Computed values

At the MS-B86bl level, AlN (space group F-43m, #216) (uniaxial strain ε = +4.5% along [001]) shows a volume of 11 A^3/atom. In experiments on unstrained AlN (P63mc), the volume is 10.43 Å³/atom (diffraction).

At the r²SCAN+D3(BJ) level, Pt3Ag (space group C2/m) shows a volume of 15 A^3/atom. As measured, Pt3Ag (Pm-3m) has a volume of 14.83 Å³/atom (diffraction).

At the HSE06 level, Sn2Pb3Si3 (space group Cmm2, #35) ((001) in-plane biaxial strain of -0.5%) shows a volume of 31 A^3/atom.

At the OFR2 level, Hf2Mo (space group I4/mmm) shows a volume of 19 A^3/atom.

At the r2SCAN level, Ta2O5 (space group Pmmn, #59) (uniaxial strain ε = -1% along [001]) shows a volume of 14 A^3/atom. In experiments on unstrained Ta2O5 (Pmmm), the volume is 12.73 Å³/atom (diffraction).

According to PET-OMat-S (machine-learned potential), GaAl5P5As (space group Cm, #8) (at 1 GPa) has a volume of 21 A^3/atom.

According to SG4, LaY4Cu (space group P4/mmm, #123) has a volume of 28 A^3/atom.

According to PET-OMAD-S (machine-learned potential), SrLaAu2P2 (space group P-3m1, #164) (uniaxial strain ε = -1.2% along [11-20]) has a volume of 22 A^3/atom.

According to PET-OMat-S (machine-learned potential), BaYCu2Ge2 (space group P-3m1, #164) has a volume of 22 A^3/atom.

According to optB86b-vdW, TiIrAl (space group P-62m) has a volume of 15 A^3/atom.

At the BEEF-vdW level, La2Sc2AlN5 (space group R3m, #160) shows a volume of 14 A^3/atom.

According to r2SCAN, CSi3 (space group P3m1, #156) has a volume of 15 A^3/atom.